Relaxed structures from a DFT study of S on O's site in MgAl2O4 (Fd-3m)

They can include metastable forms and reference structures, such as a clean host or a free molecule. Learned potentials proposed many of the starting structures, and made any amorphous part.

A periodic cell (Al24Mg12O47S), relaxed in r2SCAN with forces of up to 0.13 eV/Å left:
84
Lattice="-8.0847 -4.0424 4.0424 -4.0424 4.0424 8.0847 -4.0424 8.0847 -4.0424" pbc="T T T"
Al -4.049 6.049 -2
Al -6.077 8.067 -1.986
O -5.952 6.154 -1.906
O -9.958 3.884 -0.157
O -4.134 6.166 -0.093
O -5.942 7.966 -0.087
Al -2.043 2.048 -0.013
Al -8.055 4.045 0.009
Al -6.026 6.054 -0.006
O -3.919 1.899 0.125
O -6.128 4.15 0.113
O -7.896 5.951 0.092
Mg -11.521 4.658 0.603
Mg -7.052 1.024 1.03
Mg -7.058 9.098 1.005
O -3.924 0.096 1.933
O -10.224 1.924 1.901
O -2.115 1.905 1.918
O -7.889 4.135 1.91
S -10.206 5.961 1.917
O -6.114 5.959 1.922
Al -4.016 2.016 2.043
Al -6.014 4.039 2.012
Al -7.969 6.069 2.018
O -8.21 -0.091 2.107
O -5.915 2.143 2.118
O -4.115 3.929 2.143
O -8.194 8.001 2.133
O -12.28 3.884 2.166
Mg -9.131 3.108 2.993
Mg -5.065 -1.028 3.092
Mg -5.033 7.079 3.065
O -8.255 -1.871 3.87
O -10.019 -0.091 3.915
O -4.147 2.139 3.95
O -5.928 3.949 3.934
O -8.186 6.195 3.937
O -9.992 8.002 3.929
Al -8.101 0.036 4.025
Al -6.085 2.054 4.004
Al -8.091 8.104 4.033
O -6.196 0.184 4.104
O -8.006 1.965 4.119
Al -12.115 4.045 4.069
Al -4.019 4.036 4.053
O -6.186 8.205 4.143
O -7.975 10.05 4.15
O -10.213 4.135 4.235
O -12.031 5.951 4.228
Al -10.105 6.068 4.154
Mg -7.082 5.047 5.043
Mg -11.094 1.025 5.073
Mg -11.119 9.098 5.066
O -8.019 0.184 5.93
O -6.21 1.947 5.915
O -7.982 8.205 5.939
Al -6.084 0.101 6.041
Al -8.121 2.055 6.039
O -12.011 4.15 5.997
O -3.919 4.157 6.001
O -10.202 5.959 6.01
Al -14.111 8.067 6.048
Al -10.113 4.04 6.111
Al -12.129 6.054 6.098
O -5.98 6.19 6.145
Al -6.071 8.1 6.054
O -10.006 2.144 6.21
O -8.19 3.949 6.198
O -14.029 6.153 6.172
O -12.212 7.965 6.182
Mg -5.102 2.995 7.022
Mg -9.034 -1.028 7.06
Mg -9.059 7.079 7.092
O -8.175 2.139 7.977
O -9.982 3.929 8.009
O -12.218 6.165 7.99
Al -10.083 2.016 8.109
Al -8.071 4.036 8.107
Al -14.125 6.049 8.076
O -10.192 0.095 8.201
O -12 1.899 8.206
O -6.123 4.157 8.206
O -10.207 1.905 10.009
Al -12.138 2.048 10.082

A periodic cell (Al24Mg12O47S, charge +2), relaxed in r2SCAN with forces of up to 0.14 eV/Å left:
84
Lattice="-8.0847 -4.0424 4.0424 -4.0424 4.0424 8.0847 -4.0424 8.0847 -4.0424" pbc="T T T"
Al -4.058 6.051 -2.007
Al -6.106 8.069 -1.993
O -5.965 6.154 -1.878
O -9.931 3.867 -0.154
O -4.093 6.229 -0.113
O -5.96 7.985 -0.08
Al -2.048 2.055 0.009
Al -8.031 4.036 0.005
Al -6.025 6.066 0.01
O -3.928 1.891 0.139
O -6.107 4.167 0.125
O -7.933 5.947 0.145
Mg -11.614 4.534 0.459
Mg -7.096 9.078 1.03
Mg -7.057 1.031 1.083
O -3.927 0.091 1.944
O -10.225 1.906 1.884
O -2.136 1.9 1.931
O -7.849 4.122 1.915
O -6.091 5.977 1.932
Al -10.107 0.005 2.023
Al -5.989 4.039 2.034
Al -7.928 6.043 2.044
O -8.204 -0.088 2.142
Al -4.021 2.016 2.065
O -12.338 3.893 2.109
S -10.229 5.601 2.083
O -8.275 7.941 2.128
O -5.918 2.128 2.165
O -4.115 3.929 2.163
Mg -9.029 2.993 2.916
Mg -4.971 7.099 3.032
Mg -5.054 -1.028 3.087
O -10.22 4.517 3.494
O -8.237 -1.877 3.915
O -10.026 -0.09 3.939
O -8.222 6.227 3.949
O -10.005 8.058 3.932
Al -6.072 2.049 4.034
O -4.157 2.138 3.985
O -5.932 3.954 3.962
Al -12.188 4.106 3.976
Al -8.053 8.13 4.033
Al -8.112 0.001 4.058
O -7.998 1.929 4.145
Al -4.03 4.044 4.076
O -6.169 8.197 4.118
O -7.968 10.068 4.13
O -6.195 0.083 4.213
O -12.009 6.015 4.231
Al -10.101 6.276 4.27
Mg -11.117 1.032 5.078
Mg -7.077 5.078 5.052
Mg -11.152 9.147 5.088
O -6.234 1.969 5.923
O -11.887 4.136 5.87
O -7.985 8.209 5.927
O -7.996 0.149 5.976
O -10.165 5.915 6.017
Al -6.107 0.165 6.092
Al -8.135 2.055 6.05
O -3.907 4.168 6.063
Al -12.137 6.063 6.092
Al -14.099 8.064 6.058
O -10.014 2.19 6.186
O -8.246 3.969 6.166
O -14.012 6.125 6.168
O -5.971 6.195 6.171
O -12.188 7.954 6.184
Al -10.1 4.061 6.32
Mg -5.131 2.996 7.008
Mg -9.09 -1.019 7.072
Mg -9.035 7.095 7.122
O -8.19 2.157 7.967
O -12.192 6.131 7.972
Al -10.088 1.999 8.145
O -9.986 3.922 8.096
Al -8.06 4.045 8.134
Al -14.104 6.038 8.071
O -10.205 0.102 8.222
O -11.994 1.91 8.227
O -6.133 4.155 8.198
O -10.193 1.896 10.029
Al -12.13 2.06 10.106

A periodic cell (Al24Mg12O47S, charge +2, atomic moments summing to 1.5 μB), relaxed in r2SCAN with forces of up to 0.23 eV/Å left:
84
Lattice="-8.0847 -4.0424 4.0424 -4.0424 4.0424 8.0847 -4.0424 8.0847 -4.0424" pbc="T T T"
Al -4.04 6.045 -1.986
Al -6.081 8.085 -1.976
O -5.955 6.167 -1.886
O -9.96 3.899 -0.136
O -4.123 6.174 -0.093
O -5.937 7.977 -0.078
Al -2.046 2.06 -0.003
Al -8.066 4.048 0.015
Al -6.014 6.071 0.01
O -3.914 1.895 0.124
O -6.16 4.175 0.143
O -7.958 5.973 0.157
Mg -11.724 4.46 0.401
Mg -7.047 1.014 1.021
Mg -7.059 9.105 1.013
S -10.333 5.82 1.791
O -3.915 0.1 1.919
O -10.224 1.911 1.901
O -2.126 1.908 1.925
O -7.956 4.196 1.938
O -6.081 5.971 1.932
Al -4.021 2.019 2.042
Al -6.009 4.044 2.034
O -8.201 -0.091 2.111
O -5.939 2.14 2.135
O -4.127 3.923 2.144
Al -7.88 6.102 2.052
O -8.231 7.971 2.124
O -12.26 3.899 2.165
Mg -5.049 -1.019 3.039
Mg -9.108 3.04 3.016
Mg -4.991 7.102 3.065
O -8.236 -1.873 3.888
O -10.014 -0.091 3.923
O -5.941 3.95 3.942
O -8.222 6.193 3.903
O -10 7.971 3.894
Al -8.102 0.01 4.023
Al -6.079 2.051 4.006
O -4.161 2.135 3.962
Al -8.081 8.122 4.044
O -7.987 1.916 4.138
Al -12.11 4.048 4.059
Al -4.025 4.04 4.052
O -6.195 8.205 4.127
O -7.984 10.087 4.141
O -6.177 0.107 4.16
O -10.187 4.196 4.168
O -11.968 5.973 4.166
Al -10.072 6.102 4.245
Mg -7.079 5.068 5.046
Mg -11.103 1.014 5.077
Mg -11.113 9.104 5.065
O -7.964 0.107 5.947
O -6.222 1.955 5.902
O -7.998 8.205 5.929
Al -8.118 2.051 6.045
O -11.982 4.174 5.965
O -10.193 5.971 6.044
Al -14.1 8.086 6.043
Al -6.064 0.17 6.06
Al -10.091 4.044 6.115
O -3.911 4.166 6.051
Al -12.115 6.07 6.11
Al -6.067 8.094 6.057
O -9.989 2.14 6.186
O -8.183 3.95 6.184
O -14.011 6.168 6.17
O -5.97 6.196 6.154
O -12.203 7.976 6.187
Mg -5.143 2.988 6.982
Mg -9.086 -1.02 7.075
Mg -9.06 7.103 7.134
O -8.163 2.136 7.964
O -9.98 3.923 7.998
O -12.217 6.174 8.001
Al -10.083 2.019 8.104
Al -8.072 4.041 8.1
Al -14.111 6.045 8.085
O -10.206 0.1 8.209
O -12 1.895 8.21
O -6.072 4.166 8.214
O -10.199 1.909 9.999
Al -12.128 2.059 10.078

A periodic cell (Al24Mg12O47S, charge +4), relaxed in r2SCAN with forces of up to 0.10 eV/Å left:
84
Lattice="-8.0847 -4.0424 4.0424 -4.0424 4.0424 8.0847 -4.0424 8.0847 -4.0424" pbc="T T T"
Al -3.997 5.893 -2.005
O -5.831 6.248 -1.942
O -4.053 6.25 -0.184
O -9.906 3.893 -0.108
O -5.859 8.013 -0.129
Al -8.042 4.073 0.022
Al -5.991 6.096 -0.021
O -3.922 1.873 0.133
Al -2.097 2.044 0.06
Mg -11.741 4.105 0.097
O -6.118 4.216 0.112
O -7.914 6.006 0.13
Mg -7.042 9.106 0.997
Mg -7.037 0.988 1.058
S -11.556 5.842 1.776
O -3.937 0.088 1.928
O -10.212 1.861 1.902
O -7.928 4.229 1.915
O -6.053 6.004 1.893
O -2.181 1.928 1.961
Al -6.002 4.064 2.01
Al -7.852 6.083 1.995
Al -2.103 0.041 2.069
Al -4.052 2.025 2.051
O -5.939 2.159 2.125
O -4.118 3.933 2.117
O -12.061 4.282 2.056
O -8.269 7.932 2.075
O -8.153 -0.183 2.194
Mg -9.126 3.114 2.972
Mg -5.073 -1.024 3.071
Mg -4.976 7.085 3.061
O -8.25 6.161 3.84
O -10.015 7.933 3.84
O -9.966 -0.138 3.947
O -5.919 3.982 3.932
Al -8.097 0.146 4.045
Al -6.088 2.086 3.981
O -4.168 2.144 3.968
Al -4.017 4.029 4.007
Al -8.072 8.068 3.994
O -8.006 1.985 4.098
O -6.189 8.162 4.141
O -7.984 10.105 4.144
O -6.206 0.118 4.168
Al -12.072 4.081 4.168
O -10.184 4.228 4.177
O -8.086 -2.002 4.276
O -11.952 5.991 4.261
Al -10.064 6.091 4.301
Mg -7.066 5.081 5.05
Mg -11.086 1.035 5.06
Mg -11.08 9.118 5.071
O -7.986 0.202 5.945
O -6.25 1.965 5.851
O -7.979 8.117 5.906
Al -6.078 0.206 6.026
Al -8.133 2.093 6.034
O -11.964 4.163 6.01
Al -10.081 4.045 6.138
O -10.168 5.961 6.077
Al -14.044 8.072 6.06
O -9.988 2.152 6.19
O -8.169 3.972 6.207
O -3.905 4.167 6.151
O -13.993 6.147 6.194
Al -12.089 6.073 6.153
O -12.165 7.984 6.201
O -5.863 6.128 6.251
Mg -5.262 2.983 6.945
Mg -9.098 -0.978 7.128
Mg -9.066 7.077 7.166
O -8.139 2.145 7.97
O -9.985 3.903 8.02
O -12.181 6.161 8.028
Al -10.059 2.007 8.101
Al -8.112 4.034 8.119
Al -14.04 6.016 8.087
O -10.22 0.1 8.244
O -11.991 1.872 8.193
O -6.007 4.184 8.259
O -10.203 1.896 10.013
Al -12.077 2.018 9.989
Al -14.112 3.994 10.114

A periodic cell (Al24Mg12O47S, charge +3, atomic moments summing to 0.7 μB), relaxed in r2SCAN with forces of up to 0.29 eV/Å left:
84
Lattice="-8.0847 -4.0424 4.0424 -4.0424 4.0424 8.0847 -4.0424 8.0847 -4.0424" pbc="T T T"
Al -4.039 6.009 -1.959
Al -6.059 8.074 -1.963
O -5.945 6.145 -1.898
O -9.958 3.871 -0.124
O -4.113 6.146 -0.09
O -5.933 7.965 -0.084
Al -8.078 4.048 0.023
Al -6.015 6.061 -0.007
O -3.958 1.886 0.129
Al -2.164 2.038 0.054
O -6.174 4.178 0.135
O -7.969 5.988 0.147
Mg -11.793 4.18 0.334
Mg -7.063 9.093 1.003
Mg -7.055 1.008 1.058
S -10.644 5.989 1.481
O -3.897 0.107 1.908
O -10.212 1.858 1.915
O -2.127 1.919 1.931
O -7.96 4.222 1.925
O -6.067 5.973 1.915
Al -10.09 -0.024 2.037
Al -6.018 4.055 2.015
Al -7.848 6.095 2.013
Al -4.038 2.019 2.062
O -5.94 2.165 2.133
O -4.117 3.922 2.121
O -8.258 7.945 2.103
O -8.158 -0.177 2.196
O -12.248 3.872 2.17
Mg -5.047 -0.984 3.04
Mg -9.147 3.108 2.979
Mg -4.985 7.105 3.025
O -8.285 6.164 3.842
O -5.922 3.988 3.943
O -10.024 7.946 3.869
O -9.93 -0.178 3.968
Al -6.085 2.097 3.999
O -4.153 2.162 3.971
Al -12.103 4.047 4.048
Al -4.014 4.041 4.001
Al -8.101 8.102 4.027
Al -8.068 0.149 4.059
O -6.172 0.215 4.113
O -8.014 1.999 4.113
O -6.195 8.149 4.15
O -7.986 10.08 4.141
O -10.2 4.222 4.167
O -11.979 5.987 4.158
Al -10.113 6.095 4.279
O -7.752 -1.867 4.376
Mg -7.077 5.097 5.05
Mg -11.069 1.007 5.073
Mg -11.123 9.093 5.064
O -6.246 1.97 5.881
O -7.977 8.149 5.932
O -8.014 0.216 5.955
Al -6.097 0.174 6.031
Al -8.127 2.098 6.043
O -11.991 4.178 5.952
Al -10.111 4.054 6.108
O -10.21 5.973 6.06
Al -12.132 6.061 6.11
Al -14.089 8.074 6.067
O -9.994 2.164 6.187
O -8.183 3.988 6.206
O -3.896 4.212 6.153
O -14.023 6.144 6.18
O -12.211 7.965 6.193
O -5.855 6.132 6.271
Mg -5.182 2.978 6.944
Mg -9.085 -0.985 7.08
Mg -9.101 7.104 7.142
O -8.155 2.163 7.974
O -10.006 3.922 8.01
O -12.218 6.147 8.012
Al -10.064 2.019 8.089
Al -8.128 4.041 8.114
Al -14.087 6.01 8.087
O -10.218 0.107 8.229
O -11.997 1.887 8.167
O -5.967 4.213 8.232
O -10.197 1.919 10
Al -12.073 2.039 9.962

A periodic cell (Al52Mg26O103S), relaxed in r2SCAN:
182
Lattice="12.1271 4.0424 0 4.0424 0 12.1271 0 -12.1271 4.0424" pbc="T T T"
Mg 9.082 1.003 1.005
O 1.902 -2.113 1.899
O 9.992 -2.117 1.902
O 4.226 0.083 1.895
O 12.226 0.125 1.894
Al 2.022 -4.015 2.012
Al 8.088 -2.021 2.024
Al 6.094 -0.018 2.009
Al 12.102 2.006 2.042
O 3.93 -4.135 2.125
O 6.19 -1.918 2.131
O 7.984 -0.114 2.137
O 10.18 2.11 2.145
Mg 7.069 -5.042 3.027
Mg 3.012 -0.954 3.013
Mg 11.093 -0.982 3.02
O 6.184 -8.193 3.929
O 3.923 -5.926 3.931
O 11.955 -5.917 3.868
O 2.125 -4.121 3.92
O 10.198 -4.126 3.915
O 7.973 -1.907 3.937
O 6.177 -0.104 3.931
Al 8.09 -8.082 4.027
Al 2.003 -6.016 4.017
Al 10.08 -6.031 4.019
Al 4.038 -4.017 4.033
Al 12.118 -4.008 4.03
Al 6.06 -2.011 4.039
O 11.995 2.121 3.951
O 4.228 -10.223 4.118
O 10.034 -7.968 4.145
O 1.898 -7.888 4.116
O 8.194 -6.173 4.139
O 5.95 -3.92 4.147
O 4.144 -2.106 4.144
O 12.22 -2.081 4.135
Al 8.077 0.002 4.052
Al 10.086 2.02 4.057
O 1.896 0.08 4.231
O 9.98 0.116 4.164
O 8.179 1.915 4.165
Mg 0.617 -11.505 4.658
Mg 5.054 -7.061 5.032
Mg 9.094 -3.021 5.055
Mg 5.055 1.005 5.063
Mg 13.133 1.019 5.061
O 6.008 -10.215 5.946
O 8.195 -7.973 5.936
O 9.998 -6.172 5.943
O 1.902 -6.111 5.944
O 4.154 -3.918 5.946
O 12.201 -3.85 5.937
S 1.923 -10.197 5.967
O 5.951 -2.126 5.952
Al 12.099 -1.981 6.046
O 8.177 0.119 5.964
O 9.974 1.916 5.967
Al 4.157 -10.108 6.054
Al 10.078 -8.095 6.085
Al 2.011 -7.962 6.053
Al 8.088 -6.058 6.055
Al 6.065 -4.039 6.054
Al 4.043 -2.013 6.059
Al 10.086 0.012 6.073
Al 14.134 4.022 6.1
O 3.943 -8.176 6.176
O 11.95 -8.249 6.203
O 6.175 -5.952 6.162
O 7.976 -4.154 6.162
O 2.132 -1.924 6.19
O 10.197 -1.888 6.17
O 3.929 -0.108 6.19
O 12 -0.091 6.174
Mg 7.089 -9.08 7.083
Mg 11.169 -5.071 7.051
Mg 3.044 -5.033 7.073
Mg 7.074 -1.016 7.078
O 3.943 -9.986 7.986
O 2.134 -8.179 7.985
O 10.19 -8.201 7.994
O 7.974 -5.962 7.964
O 6.179 -4.157 7.961
O 3.932 -1.914 7.984
O 12.011 -1.902 7.966
O 10.206 -0.108 7.978
Al 4.041 -8.077 8.084
Al 12.114 -8.089 8.112
Al 6.065 -6.062 8.077
Al 8.097 -4.052 8.071
Al 10.106 -2.029 8.073
Al 4.04 -0.007 8.094
Al 12.114 0 8.08
Al 14.143 2.004 8.078
Al 2.012 -10.11 8.203
O 5.954 -7.969 8.197
O 4.154 -6.164 8.193
O 10.01 -3.949 8.177
O 8.2 -2.145 8.181
O 5.948 0.108 8.196
O 14.03 0.101 8.187
O 12.229 1.908 8.185
O 12.203 -6.183 8.273
Mg 9.085 -7.067 9.108
Mg 5.059 -3.046 9.08
Mg 13.12 -3.026 9.097
Mg 9.096 1.02 9.093
O 4.149 -7.965 9.998
O 12.222 -7.986 10.04
O 5.952 -6.164 9.994
O 8.199 -3.946 9.981
O 10 -2.146 9.98
O 4.153 0.112 10.036
O 12.229 0.103 9.986
O 14.015 1.886 9.97
Al 8.069 -10.098 10.115
Al 6.057 -8.077 10.111
O 14.032 -6.177 10.056
Al 4.041 -6.056 10.103
Al 12.098 -6.075 10.142
Al 10.106 -4.052 10.097
Al 8.096 -2.035 10.09
Al 6.09 -0.014 10.078
Al 14.134 -0.013 10.093
Al 12.119 2.018 10.085
O 6.161 -9.989 10.226
O 7.963 -8.187 10.228
O 10.194 -5.956 10.24
O 12.012 -4.155 10.224
O 3.925 -4.141 10.209
O 6.19 -1.937 10.182
O 14.253 -1.91 10.211
O 7.996 -0.124 10.195
O 10.229 2.137 10.197
Mg 3.039 -9.078 11.135
Mg 11.089 -9.1 11.135
Mg 7.075 -5.048 11.115
Mg 11.118 -1.028 11.096
Mg 15.101 2.984 11.057
O 7.964 -9.99 12.025
O 6.159 -8.188 12.023
O 14.259 -8.209 12.041
O 3.928 -5.94 12.01
O 11.997 -5.946 12.033
O 10.207 -4.147 12.018
O 7.995 -1.925 11.998
O 6.203 -0.166 11.951
O 14.254 -0.098 12.006
O 12.038 2.137 11.998
Al 6.06 -10.099 12.136
Al 8.069 -8.08 12.145
Al 10.088 -6.055 12.141
Al 4.034 -4.029 12.115
Al 12.117 -4.033 12.127
Al 6.086 -2.037 12.101
Al 14.143 -2.013 12.122
Al 8.11 -0.004 12.115
Al 10.139 2.013 12.102
O 4.146 -10.223 12.242
O 8.179 -6.169 12.25
O 5.943 -3.919 12.223
O 14.031 -3.919 12.23
O 4.147 -2.082 12.23
O 12.236 -2.124 12.233
O 10.036 0.103 12.222
O 9.978 -7.969 12.252
Mg 13.125 -7.07 13.126
Mg 5.053 -7.05 13.138
Mg 9.103 -3.022 13.141
O 5.949 -10.217 14.043
O 9.984 -6.169 14.048
O 12.231 -3.923 14.034
Al 4.024 -10.076 14.124
O 8.176 -7.974 14.059
Al 14.139 -4.027 14.135
O 3.92 -8.168 14.237
Al 10.095 -8.08 14.154
Al 8.073 -6.054 14.156
O 6.166 -5.914 14.242
O 14.231 -5.933 14.224
O 12.022 -8.192 14.251
Mg 7.052 -9.108 15.211

A periodic cell (Al52Mg26O103S, charge +2), relaxed in r2SCAN:
182
Lattice="12.1271 4.0424 0 4.0424 0 12.1271 0 -12.1271 4.0424" pbc="T T T"
Mg 9.082 1 1.005
O 1.895 -2.127 1.881
O 10.001 -2.126 1.912
O 4.261 0.079 1.893
O 12.222 0.124 1.893
Al 2.015 -4.031 2.008
Al 8.095 -2.029 2.028
Al 6.121 -0.023 2.004
Al 12.095 2.002 2.026
O 3.926 -4.134 2.128
O 6.191 -1.925 2.132
O 7.993 -0.12 2.137
O 10.177 2.11 2.151
Mg 3.107 -1.059 2.907
Mg 7.058 -5.035 3.038
Mg 11.113 -1.003 3.031
O 6.167 -8.199 3.93
O 3.92 -5.939 3.938
O 11.997 -5.918 3.912
O 2.122 -4.118 3.919
O 10.223 -4.128 3.942
O 7.978 -1.905 3.939
O 6.179 -0.099 3.928
O 12.046 2.191 3.925
Al 8.075 -8.08 4.023
Al 2.018 -6.021 4.026
Al 10.084 -6.024 4.037
Al 4.034 -4.023 4.038
Al 6.071 -2.006 4.042
Al 8.091 0.003 4.05
Al 10.091 2.024 4.049
O 10.041 -7.966 4.13
O 8.193 -6.173 4.132
Al 12.133 -4.031 4.052
O 12.253 -2.121 4.146
O 4.183 -10.224 4.162
O 1.926 -7.989 4.213
O 5.937 -3.91 4.152
O 4.135 -2.094 4.157
O 10.007 0.123 4.159
O 8.19 1.916 4.163
Mg 0.499 -11.655 4.491
Mg 5.036 -7.084 5.043
Mg 9.091 -3.021 5.056
Mg 5.055 1.012 5.057
Mg 13.134 1.039 5.053
O 8.183 -7.97 5.925
O 9.983 -6.173 5.944
O 1.915 -6.084 5.948
O 4.141 -3.896 5.947
O 9.998 1.931 5.949
O 6.013 -10.208 5.955
Al 8.071 -6.051 6.046
O 12.264 -3.891 5.974
O 5.941 -2.104 5.953
Al 12.103 -1.974 6.048
O 8.194 0.122 5.957
S 1.881 -10.582 6.124
Al 4.184 -10.134 6.066
O 11.895 -8.235 6.148
Al 10.041 -8.098 6.058
Al 2.014 -7.886 6.095
Al 6.057 -4.029 6.056
Al 4.045 -1.998 6.062
Al 10.098 0.016 6.064
O 3.868 -8.239 6.167
O 6.155 -5.952 6.158
O 7.965 -4.149 6.158
O 2.121 -1.852 6.175
O 10.216 -1.899 6.159
O 3.879 -0.076 6.182
O 12.01 -0.083 6.16
Mg 11.131 -5.055 7.046
Mg 7.105 -9.082 7.084
Mg 3.055 -5.009 7.082
Mg 7.089 -1.011 7.073
O 1.903 -11.666 7.532
O 3.904 -9.959 7.993
O 10.18 -8.175 7.985
O 2.118 -8.128 7.981
Al 12.037 -8.027 8.016
O 7.965 -5.955 7.953
O 6.171 -4.151 7.958
O 3.922 -1.898 7.987
O 12.013 -1.895 7.952
O 10.21 -0.106 7.962
Al 4.075 -8.055 8.088
Al 6.067 -6.052 8.073
Al 8.091 -4.046 8.069
Al 10.106 -2.024 8.069
Al 4.067 -0.011 8.147
Al 12.108 0.008 8.07
Al 14.139 1.985 8.102
O 5.951 -7.973 8.179
O 4.151 -6.17 8.178
O 10.008 -3.944 8.179
O 8.207 -2.141 8.181
O 5.948 0.099 8.201
O 14.025 0.107 8.178
O 12.232 1.924 8.172
Al 2.017 -9.907 8.31
O 12.224 -6.122 8.277
Mg 9.058 -7.055 9.104
Mg 5.063 -3.04 9.082
Mg 13.091 -2.975 9.12
Mg 9.106 1.019 9.077
O 12.345 -7.994 9.916
O 4.14 -7.973 9.987
O 5.946 -6.171 9.985
O 8.206 -3.952 9.981
O 10.016 -2.151 9.979
O 12.219 0.098 9.973
O 13.995 1.865 9.968
Al 8.078 -10.098 10.109
Al 6.061 -8.08 10.109
O 14.07 -6.213 10.063
Al 4.042 -6.052 10.103
Al 12.081 -6.056 10.139
Al 10.107 -4.051 10.094
Al 8.11 -2.041 10.088
Al 6.125 -0.018 10.084
Al 14.126 -0.021 10.098
O 4.175 0.11 10.1
Al 12.1 2.011 10.086
O 6.158 -9.992 10.222
O 7.959 -8.189 10.219
O 10.211 -5.976 10.225
O 12.035 -4.165 10.224
O 3.92 -4.138 10.203
O 6.204 -1.939 10.182
O 14.258 -1.908 10.215
O 8.017 -0.125 10.194
O 10.213 2.137 10.204
Al 14.146 -8.07 10.361
Mg 15.064 2.954 11.036
Mg 11.124 -9.075 11.089
Mg 7.072 -5.053 11.107
Mg 11.12 -1.025 11.104
Mg 3.075 -9.07 11.175
O 7.97 -9.991 12.016
O 6.156 -8.193 12.017
O 12.02 -5.978 12.012
O 3.929 -5.946 12.008
O 10.23 -4.166 12.008
O 8.009 -1.934 12.004
O 6.229 -0.172 11.955
O 14.257 -0.098 12.007
O 12.034 2.138 12
Al 6.074 -10.1 12.135
O 14.262 -8.199 12.147
Al 8.076 -8.08 12.131
Al 10.091 -6.064 12.138
Al 4.032 -4.034 12.111
Al 12.133 -4.039 12.135
Al 6.101 -2.054 12.088
Al 14.149 -2.014 12.132
Al 8.13 -0.016 12.105
Al 10.133 2.018 12.106
O 9.996 -7.972 12.229
O 8.184 -6.169 12.241
O 5.936 -3.931 12.219
O 14.043 -3.928 12.243
O 4.148 -2.058 12.221
O 12.243 -2.133 12.235
O 10.04 0.118 12.219
O 4.153 -10.241 12.267
Mg 5.058 -7.051 13.133
Mg 9.125 -3.049 13.131
Mg 13.111 -7.036 13.203
O 5.967 -10.223 14.042
O 8.184 -7.97 14.043
O 9.992 -6.169 14.042
O 12.243 -3.938 14.041
Al 4.051 -10.066 14.147
Al 10.094 -8.082 14.145
Al 8.082 -6.055 14.15
Al 14.156 -4.023 14.155
O 3.95 -8.172 14.26
O 12.009 -8.2 14.258
O 6.17 -5.94 14.261
O 14.265 -5.924 14.257
Mg 7.079 -9.106 15.178
